- beta-GaHO₂ [Pmn2₁, No. 31], under biaxial strain of +1% in the (001) plane: r2SCAN longest distance from Ga to its first shell of neighbours 2.128 Å, strain normal to the (001) plane -0.626 %
- cubic Laves phase Pd₂Sr: r2SCAN formation energy -0.67 eV/atom
- HgZnAsI [P3m1]: PET-MAD-S 1.6+D3(BJ) (machine-learned potential) (remark: without LO-TO splitting) highest zone-center phonon 249 cm-1
- Br₃Cl₃Cs₂Sn₂ [Pmm2, No. 25], +2.4% equibiaxial strain in (001), other strain components zero: PBEsol electron effective mass 0.19 m_e
- GaBNSb [R3m], at 6 GPa: PET-MAD-S 1.6 (machine-learned potential) volume 14.4 Å³/atom
- Ga₃InN₆Sc₂ [Pm, No. 6]: PET-OMat-S (machine-learned potential) volume 10.9 Å³/atom
- IrRu [P6̄m2, No. 187], under biaxial strain of +0.5% in the (101̄0) plane: SCAN density of states within about 0.2 eV of the Fermi level 0.808 states/eV per atom, mean Fermi velocity 5.924 10⁵ m/s
- Br₄CMg₄ [I4/mmm, No. 139], P = 1.5 GPa: HSE06@PBE calculated smallest direct gap 1.886 eV
- ordered Sn₀.₂₅Si₀.₂₅Ge₀.₅ [I4̄2d, No. 122], under biaxial strain of -2% in the (001) plane: GFN1-xTB (tight binding) (remark: without LO-TO splitting) highest zone-center phonon 372 cm-1
- Ga₂NbNi₉ [P4/mmm, No. 123]: PBEsol calculated band gap 0.00 eV
- AuIrNi₂ [Pmmm, No. 47], P = 4.5 GPa: PBE longest distance from Ir to its first shell of neighbours 2.769 Å, change in volume -2.163 %
- Cu2Te [Imm2]: PBE density 6.548 g/cm³, mean distance to the nearest neighbour 2.525 Å, lattice constant a 4.341 Å, lattice constant b 6.718 Å, shortest distance from Cu to another atom 2.519 Å [measured: Cu2Te (phase not stated): density 7.27 g/cm³]
- AlCo₆Mo [P4/mmm, No. 123]: LDA density of states within about 0.2 eV of the Fermi level 1.209 states/eV per atom, spin polarisation near the Fermi level -10.30 %, largest spin moment on one atom 0.195 μB
- Ge₅Si [I4̄m2, No. 119], P = 3 GPa: PBEsol calculated band gap 0.35 eV
- Ca3BN3 [P4/mmm]: PBEsol volume 14.3 Å³/atom [measured: volume 14.78 Å³/atom (diffraction)]
- Fe2Pt3Pd3 [P4mm], on the lattice of Fe2Pt3Ni3: PBEsol magnetic moment 0.97 μB/atom
- O₆Sc₂SiZn [I4/m, No. 87]: LDA formation energy -2.97 eV/atom
- rhombohedral elemental bismuth: r2SCAN density of states within about 0.4 eV of the Fermi level 0.140 states/eV per atom
- Au₁₀CaHf [P6/mmm, No. 191]: revTPSS (remark: doubtful: it includes the strain energy of another functional's geometry) formation energy -0.11 eV/atom
- hafnium(IV) selenide (HfSe₂), ultrathin sheet, uniaxial strain of +2.4% in the sheet plane, transverse to the shortest primitive vector: HSE06@PBE calculated smallest direct gap 2.177 eV
- Mg3Zn5S7Se [P3m1], +2% biaxial strain in the (11-20) plane: PBEsol lattice constant a 3.928 Å, lattice constant c 25.99 Å, density 3.426 g/cm³, mean distance to the nearest neighbour 2.374 Å, shortest distance from Mg to its first shell of neighbours 2.419 Å, longest distance from Mg to its first shell of neighbours 2.487 Å
- GeMg₂O₆Si [R3, No. 146]: r2SCAN volume 9.2 Å³/atom
- trivanadium tetrasulfide (V₃S₄) [P6₃/m, No. 176], -0.8% [112̄0] uniaxial strain: WC density of states within about 0.4 eV of the Fermi level 0.567 states/eV per atom
- Ag₃Li₄NaS₄ [P4̄3m, No. 215]: PBE lattice constant a 6.057 Å, density 3.755 g/cm³, mean distance to the nearest neighbour 2.611 Å, shortest distance from Li to its first shell of neighbours 2.587 Å, longest distance from Li to its first shell of neighbours 2.635 Å